At the GGA-PBEsol level, LiRuIn2 in Fm-3m ((110) in-plane biaxial strain of +4.5%, no out-of-plane cell relaxation) shows a computed band gap Eg of 0.00 eV.
At the PW91 level, WGe2 in I4/mmm (+0.75% uniaxial strain along [001]) shows a computed band gap Eg of 0.00 eV.
According to LAK, MnFeNi6 in P4/mmm (biaxially strained by +2% in the (001) plane) has a computed band gap Eg of 0.00 eV.
According to revPBE+D3(BJ), Al3GaAs4 in P-43m ((111) in-plane biaxial strain of -2.25%, no out-of-plane cell relaxation) has a computed band gap Eg of 1.30 eV. In experiments on unstrained Ga0.25Al0.75As (alloy, F-43m), the band gap is 2.0 eV (300 K, indirect, Schottky barrier photoresponse).
According to PBE0, HfZrO4 in Pmmn has a computed band gap Eg of 6.59 eV.
At the RPBE level, a two-dimensional crystal of InTe shows a computed band gap Eg of 1.20 eV.
At the GGA-PBE level, Co3NiSi8 in Pmmm shows a computed band gap Eg of 0.00 eV.
According to HSE, double perovskite Ba2MnMoO6 has a computed band gap Eg of 1.63 eV.
At the B3LYP level, FeTeSe in Pmn2_1 (+1.5% [010] uniaxial strain) shows a computed band gap Eg of 1.67 eV.
At the GGA-PBE level, In2Ga5As2Sb5 in Cm (+0.5% biaxial strain in the (100) plane) shows a computed band gap Eg of 0.00 eV.
According to HSE, 2H-CuGaO2 has a computed band gap Eg of 2.43 eV. In the lab, CuGaO2 (delafossite) shows an optical gap of 3.6 eV (direct absorption edge).
According to HSE06@PBE, Ga2B2N3As in Pmm2 (P = 3 GPa) has a computed band gap Eg of 1.28 eV.
According to B3PW91, wurtzite GaN in P63mc has a computed band gap Eg of 3.15 eV. When it is measured, the band gap is 3.45 eV (wurtzite, 298 K).
At the WC level, Cu2Cd3P10 in R3m (-0.5% [1-100] uniaxial strain) shows a computed band gap Eg of 0.82 eV.
According to PBE+D3(BJ), ZnGeAs2 in P-4m2 has a computed band gap Eg of 0.00 eV. As measured, ZnGeAs2 (chalcopyrite, I-42d) has a band gap of 1.15 eV (300 K).
According to GGA-PBE, PdCuIn4 in I422 has a computed band gap Eg of 0.00 eV.
According to r2SCAN+D4, SrCdZnAs2 in P3m1 (biaxially strained by +3% in the (0001) plane) has a computed band gap Eg of 0.25 eV.
At the GW (G0W0@PBE) level, AlBN2 in Cm (biaxially strained by -1.6% in the (100) plane) shows a computed band gap Eg of 4.51 eV.
At the GGA-PBE level, Mo2S3Se in P3m1 (-1% [0001] uniaxial strain) shows a computed band gap Eg of 0.63 eV. As measured, Mo2S3Se (alloy, P63/mmc) has an optical gap of 1.79 eV (1 layer, photoluminescence).
At the GGA-PBEsol level, MnZn3 in P4/mmm (biaxially strained by +0.8% in the (001) plane) shows a computed band gap Eg of 0.00 eV.
According to HSEsol, a sheet of HfSeTe has a computed band gap Eg of 0.36 eV.
At the r²SCAN level, K4CuAgP2 in C2/m shows a computed band gap Eg of 1.40 eV.
According to HSE06+D3(BJ)-ATM, ScAlGa2N4 in Pm has a computed band gap Eg of 3.80 eV.
According to rev-vdW-DF2, HfSnSe2Te2 in Pm ((100) in-plane biaxial strain of +2.4%, no out-of-plane cell relaxation) has a computed band gap Eg of 0.00 eV.